According to HSE06@PBE, Al2B3GaN6 [Cm] has a theoretical widest gap near the Fermi level of 2.865 eV and a theoretical gap between filled and empty levels of 2.865 eV.
At the r²SCAN level, a Sn-on-Si substitution in O2Si [P6322] (on 1 of 12 sublattice sites) shows a theoretical widest gap near the Fermi level of 4.694 eV and a theoretical gap between filled and empty levels of 4.694 eV. Measurements on undoped O2Si (amorphous, fused silica) find a band gap of 9.0 eV (298 K).
At the HSE06@PBE level, a neutral P-on-As antisite in Ga2AsP [P-4m2] (32-atom cell) shows a theoretical widest gap near the Fermi level of 1.609 eV and a theoretical gap between filled and empty levels of 1.609 eV. Experimentally, undoped GaP0.5As0.5 (alloy, F-43m) has a band gap of 2.05 eV.
At the PBE0 level, an In-on-Sn substitution in Se6Sn2Ti [P-3m1] (12.5% In-doped) shows a theoretical widest gap near the Fermi level of 0.745 eV, a theoretical gap between filled and empty levels of 0.000 eV and a largest spin moment on one atom of 0.121 μB.
According to PW91, Al2CS [R3m] has a theoretical widest gap near the Fermi level of 0.861 eV and a theoretical gap between filled and empty levels of 0.861 eV.
At the r2SCAN+rVV10 level, Mg3S5SeZn3 [P3m1] shows a theoretical widest gap near the Fermi level of 2.356 eV and a theoretical gap between filled and empty levels of 2.356 eV.
At the B3LYP level, Al2LuO6Y [Imm2] shows a theoretical widest gap near the Fermi level of 6.531 eV and a theoretical gap between filled and empty levels of 6.531 eV.
According to GGA-PBE, a neutral O interstitial in KMgBi [P4/nmm] (24-atom cell) has a theoretical widest gap near the Fermi level of 0.500 eV and a theoretical gap between filled and empty levels of 0.500 eV. Measurements on undoped KMgBi (P4/nmm) find a band gap of 0.02 eV (single crystal, 5.2 K, scanning tunnelling spectroscopy).